With PBEsol, we obtain for CaMgCuS3 [P-62c] (remark: doubtful) a density of states within about 0.4 eV of the Fermi level of 0.479 states/eV per atom.
Calculations on anatase-type ZrO2 [I41/amd] with PBE yield a density of 4.674 g/cm³, a mean distance to the nearest neighbour of 2.084 Å, a lattice constant a of 4.032 Å, a lattice constant c of 10.77 Å and a shortest distance from Zr to another atom of 2.084 Å. As measured, ZrO2 (phase not stated) has a density of 5.827 g/cm³.
With SevenNet-0 (machine-learned potential), we obtain for BeGa2P2S [P-6m2] a volume of 19.6 Å³/atom.
Calculations on WHfO4 [Cmmm] with PBE yield an energy of formation of -2.45 eV/atom.
With PBE+D3(BJ), we obtain for LiAlSn2Sb4 [I-4] (at 3 GPa) a volume of 29.9 Å³/atom.
With PBE, we obtain for BaMgCd4Sb4 [P2/m] (remark: without LO-TO splitting) a top optical phonon of 155 cm-1.
Calculations on CdSn2ZnO4 [Pmm2] with PBE+D3(BJ) yield a mean electron mass of 0.41 m_e.
Calculations on Ba2HfSi2O8 [P4bm] with HSE06 yield a calculated band gap of 6.03 eV.
With RPBE, we obtain for Ba2CaWO6 [I4/m] (remark: doubtful: it includes the strain energy of another functional's geometry) an energy of formation of -2.83 eV/atom.
With HSEsol, we obtain for YGa2N3 [P-3m1] a calculated band gap of 2.20 eV.
With PBEsol, we obtain for NaBiF6 (sodium hexafluorobismuthate) [Fm-3m] a volume of 20.2 Å³/atom. Measurements on NaBiF6 (R-3) find a volume of 16.36 Å³/atom (diffraction).
With LDA, we obtain for GeAl2Te4 [R-3m] a lowest optical phonon at the zone centre (negative if imaginary) of 23.80 cm⁻¹.
With AM05, we obtain for InGaAlSb3 [P3m1] ((0001)-plane biaxial strain: +1.5%) an energy relative to the unstrained cell of 3.798 meV/atom and a mean in-plane stress, positive in tension of 1.429 GPa.
Calculations on Zr2PdNi [P4/mmm] with EAM (force field) (remark: doubtful: it relaxed to a cell whose proportions differ from the given one's by over 8%) yield a volume of 17.8 Å³/atom.
With PET-OMat-S (machine-learned potential), we obtain for Ru2Ir5Co5 [P3m1] ((10-10)-plane biaxial strain: +1%) an energy relative to the unstrained cell of 3.797 meV/atom and a mean in-plane stress, positive in tension of 4.555 GPa.
With PET-MAD-S 1.6 (machine-learned potential), we obtain for Ba2ZrTiO6 [P4/mmm] (+2% biaxial strain parallel to (110), zero out-of-plane strain) an energy relative to the unstrained cell of 12.70 meV/atom and a mean in-plane stress, positive in tension of 7.021 GPa.